Simulation summary

Zr₂HfGeO₈ (space group Cm, No. 8), cell parameters taken from HfTi₂GeO₈ by rSCAN → calculated smallest valence-to-conduction band gap at the same k-point 4.846 eV
Ta₂Cl (tantalum chloride) (space group C2/m, No. 12) by SevenNet-l3i5 (machine-learned potential) → lowest zone-center optical phonon frequency (negative if imaginary) -95.82 1/cm
alpha-bismuth oxide, -1.5% biaxial strain parallel to (010) by AM05 → CBM effective mass 0.53 mₑ
Ga₂AsSb (space group P3m1, No. 156), cell parameters taken from Al₂AsSb by WC → C44 26.71 GPa, νH 0.256, vL (polycrystal) 4.318 km s⁻¹, polycrystalline transverse sound velocity 2.473 km s⁻¹, θD^el 274.8 K
orthorhombic tridymite (SiO2) (space group C2221) by PBEsol → volume per atom 14 A^3/atom [measured: volume = 15.08 Å³/atom (diffraction)]
anatase hafnium oxide, under 9 GPa by GW (G₀W₀@PBEsol) → calculated band-gap energy 6.5 eV [measured: HfO2 (phase not stated) at ambient pressure: band gap = 5.8 eV]
KYTi₂O₆ (potassium yttrium titanium oxide) (space group P4/mmm, No. 123), under 1.5 GPa by MACE-MPA-0 (machine-learned potential) → volume per atom 12 A^3/atom
Zn4SnSiO8 (space group I-4), on the lattice of Zn4GeSiO8 by HSE06@PBE → calculated band-gap energy 3.8 eV
MgCdSSe (space group P3m1, No. 156) by PBEsol → calculated density 4.050 g cm⁻³, mean nearest-neighbour distance 2.497 Å, a-axis length 4.173 Å, c-axis lattice parameter 6.737 Å, average distance from the Mg site to its 4 nearest neighbors 2.526 Å
CoNi3GeSi3 (space group Pm), +1.2% biaxial strain in the (001) plane by LDA → distance from Si to its farthest first-shell neighbor 2.750 Å, strain perpendicular to the (001) plane -1.192 %
YAg3Si2 (space group P6/mmm) by PBEsol → volume per atom 18 A^3/atom
TaHfN2 (space group P4/mmm) by LDA → volume per atom 11 A^3/atom
ZrTiS4 (space group P-3m1) by PBE+D3(BJ) → a-axis length 3.508 Å, c-axis lattice parameter 11.20 Å, calculated density 3.722 g cm⁻³, mean nearest-neighbour distance 2.487 Å, d_min(Zr–first shell) 2.530 Å, distance from Zr to its farthest first-shell neighbor 2.530 Å
SnGe₂SiO₈ (space group P3, No. 143), under 15 GPa by HSE06@PBE → calculated smallest valence-to-conduction band gap at the same k-point 5.077 eV
RuMo₃CN₃ (space group P3m1, No. 156) by SevenNet-l3i5 (machine-learned potential) → lowest zone-center optical phonon frequency (negative if imaginary) -83.17 1/cm
TaTe2 (space group P63/mmc) by PBE+D3(BJ) (remark: without LO-TO splitting) → highest optical phonon frequency at Γ 223 1/cm
CaZrC₄ (calcium zirconium carbide) (space group P1̄, No. 2), +3.6% biaxial strain parallel to (001) by LDA (remark: doubtful: it includes the strain energy of another functional's geometry) → strain energy 20.44 meV atom⁻¹
Pb₂TiSnO₆ (lead titanium tin oxide) (space group I4mm, No. 107), +1.6% biaxial strain parallel to (001) by PBEsol → CBM effective mass 0.31 mₑ
Hf₂TiO₆ (hafnium titanium oxide) (space group P3̄m1, No. 164), under 20 GPa by PBEsol → a-axis length 3.452 Å, c-axis lattice parameter 8.302 Å, calculated density 9.706 g cm⁻³, mean nearest-neighbour distance 2.062 Å, d_min(Ti–first shell) 1.978 Å, distance from Ti to its farthest first-shell neighbor 2.077 Å
AlInO3 (space group R3c), +1.6% biaxial strain in the (0001) plane by HSE06@PBE → calculated band-gap energy 3.8 eV
calcite-type AlBO3 (space group R-3c) by r²SCAN → calculated band-gap energy 6.8 eV
Na2Nb2O3S3 (space group R3) by r²SCAN → ΔEf -1.8 eV per atom
Ta-Mo-Co compound TaMoCo₂ (space group Cmmm, No. 65) by PBEsol → DOS within ~0.2 eV of EF 0.914 states/eV per atom, mean Fermi speed 4.020 10⁵ m/s
HfTaAlC (hafnium tantalum aluminum carbide) (space group P3̄m1, No. 164), P3̄m1 configuration, 17% heteroatomic pairs by PBE → volume per atom 15 A^3/atom
magnesium telluride (space group F4̄3m, No. 216) by PBEsol → calculated density 3.785 g cm⁻³, mean nearest-neighbour distance 2.787 Å, a-axis length 6.436 Å, average distance from the Mg site to its 4 nearest neighbors 2.787 Å [measured: a = 6.42 Å (zincblende); MgTe (wurtzite, P63mc): density = 3.85 g/cm³]
Zn2CuGeO4 (space group R3m) by r²SCAN → volume per atom 12 A^3/atom
Sr₂MnVO₅ (strontium manganese vanadium oxide) (space group Ima2, No. 46) by PBE+U → ΔEf -2.7 eV per atom
MnP-type zirconium monotelluride, ε_[100] = +1%, uniaxial by PET-MAD-S 1.6 (machine-learned potential) → volume per atom 25 A^3/atom [measured: unstrained ZrTe (Pnma): volume = 24.20 Å³/atom (293 K, diffraction)]
NbReS2Se2 (space group P-6m2) by optB88-vdW → DOS within ~0.2 eV of EF 0.763 states/eV per atom
fluorite TiO2 (space group Fm-3m) by PBEsol → arithmetic mean of the Voigt and Reuss shear moduli 87.64 GPa, Hill Young's modulus EH 237.2 GPa, C11 629.7 GPa, C12 89.43 GPa, C44 31.31 GPa [measured: TiO2 (rutile, P42/mnm): shear modulus = 113.1 GPa, Young's modulus = 283 GPa (ceramic)]
nickel arsenide (space group F4̄3m, No. 216) by PBE+SOC (remark: doubtful) → mean Fermi speed 6.269 10⁵ m/s
Se₃Cl₂ (space group P2₁/c, No. 14) by optB88-vdW (remark: doubtful) → hole conductivity effective mass (directional harmonic mean) 2.570 mₑ